First-principles data

crystal & space group & case & theory & remark & result & measured \\
\hline
BaSrHgP$_2$ & No. 36 & - & LDA & - & formation energy per atom -1.04 eV per atom & - \\
SrAg$_2$S$_2$ & No. 139 & - & PBEsol & doubtful & average electronic part of the relative permittivity 9.032; n$_∞$ (orientational average) 3.005 & - \\
Y$_3$O & No. 167 & - & r2SCAN & - & cell parameter a 6.199 Å; lattice constant c 16.84 Å; volumetric mass density 5.028 g/cm3; mean distance to the closest neighbouring atom 2.450 Å & - \\
CH$_2$ClI & No. 33 & - & r2SCAN+D3(BJ) & - & direction-averaged hole mass m$_h$ (harmonic mean) 2.706 mₑ & - \\
Sc2RuAu & Fm-3m & - & vdW-DF-C09 & - & average volume per atom 17.2 A^3/atom & - \\
UPdPt$_4$ & No. 216 & - & vdW-DF-cx & - & formation energy per atom -0.54 eV per atom & - \\
Ag$_5$Al$_4$ & No. 139 & - & PET-MAD-S 1.6 (machine-learned potential) & without LO-TO splitting & highest Γ-point phonon frequency 263 1/cm & - \\
Sb$_7$PS$_{12}$ & No. 6 & - & rev-vdW-DF2 & - & average volume per atom 23.8 A^3/atom & - \\
Hf$_3$Si$_5$Ge & No. 5 & - & r2SCAN & - & average volume per atom 16.3 A^3/atom & - \\
GdNi$_2$P$_2$ & No. 139 & - & EV93 & - & calculated energy gap 0.00 eV & - \\
CoPt2Ni5 & I4/mmm & -0.75% uniaxial strain along [001] & LDA & - & near-Fermi-level density of states (DOS, window half-width ≈ 0.2 eV) 1.463 states/eV per atom; spin polarization near E$_F$ -61.38 %; maximum local spin moment 1.812 μB & - \\
LiPt$_3$ & No. 221 & - & PBEsol & doubtful & average v$_F$ 5.128 10⁵ m/s & - \\
Ta$_2$Mn$_3$Al & No. 123 & -2.4% biaxial strain in the (110) plane & PBEsol & - & magnetic moment per atom 0.27 Bohr magnetons per atom & - \\
Sc4Ir3Pd & Cmmm & - & PET-OMat-S (machine-learned potential) & - & formation energy per atom -0.99 eV per atom & - \\
MgSn$_2$O$_3$ & No. 12 & - & r2SCAN+D3(BJ) & - & average volume per atom 16.7 A^3/atom & - \\
Mo$_3$VO$_8$ & No. 25 & - & HSE06 & doubtful & maximum local spin moment 1.695 μB & - \\
CsRbNa$_2$Cd$_2$O$_4$ & No. 5 & - & r2SCAN & - & direction-averaged hole mass m$_h$ (harmonic mean) 1.496 mₑ & - \\
Pd$_2$Co$_3$In$_3$ & No. 189 & - & PBEsol+SOC & - & magnetic moment per atom 0.52 Bohr magnetons per atom & - \\
GaAlAs$_2$ & No. 156 & on the lattice of GaAlP2 & LDA & doubtful & m$_e$* 0.14 mₑ & - \\
FeNi$_5$Al & No. 123 & - & r2SCAN & not the ground state; doubtful & elastic stiffness constant C$_{44}$ 101.3 GPa; highest Gamma-point phonon wavenumber of the calculated cell 408.1 1/cm; Poisson's ratio (Hill) 0.335; polycrystalline P-wave velocity 5.726 km/s; transverse sound velocity v$_t$ of the polycrystalline aggregate 2.850 km/s; Θ$_D$ (elastic) 416.8 K & - \\
MnFeCo$_3$Ni$_3$ & No. 66 & +2% biaxial strain in the (001) plane & MACE-MPA-0 (machine-learned potential) & - & strain energy per atom 5.753 meV per atom; average in-plane normal stress (+ tensile, − compressive) 3.835 GPa & - \\
HgCdSTe & No. 160 & +2% biaxial strain in the (0001) plane & Stillinger-Weber (force field) & - & lowest q = 0 optical phonon frequency ν$_{opt}$ (minus sign if imaginary) 55.33 1/cm & - \\
LaGeNbO$_6$ & No. 163 & - & PBEsol & - & average volume per atom 13.1 A^3/atom & - \\
Yb$_2$NiPdSb$_2$ & No. 115 & - & mBEEF & doubtful & formation energy per atom -0.89 eV per atom & - \\
AsPTe$_2$S$_4$ & No. 1 & - & PBEsol & - & m$_e$* 0.32 mₑ & - \\
In$_4$Sn$_4$SbAs$_3$ & No. 215 & - & BEEF-vdW & - & formation energy per atom 0.18 eV per atom & - \\
AsCl$_3$ & No. 148 & at 2 GPa & HSE06+D3 & - & volume strain ε$_V$ -22.62 % & - \\
AuIn$_2$ & No. 62 & - & r2SCAN & - & cell parameter a 7.523 Å; unit-cell edge length b 4.174 Å; lattice constant c 8.615 Å; volumetric mass density 10.47 g/cm3; mean distance to the closest neighbouring atom 2.823 Å; shortest In nearest-neighbour distance 2.750 Å & AuIn2 (Fm-3m): density 10.3 g/cm³ \\
Au$_2$GaPb$_2$ & No. 36 & -1.5% uniaxial strain along [100] & HSE06 & - & calculated energy gap 0.00 eV & - \\
Sc$_2$Fe$_4$SiGeC$_2$ & No. 38 & - & HSE06 & - & average volume per atom 12.0 A^3/atom & - \\
beta-PbO & - & at 3 GPa & HSE06 & - & calculated energy gap 2.81 eV & PbO (orthorhombic beta, Pbcm) at ambient pressure: band gap 2.5 eV \\
Sc$_3$IrCu$_2$Al$_3$ & No. 189 & - & MACE-MPA-0 (machine-learned potential) & - & formation energy per atom -0.63 eV per atom & - \\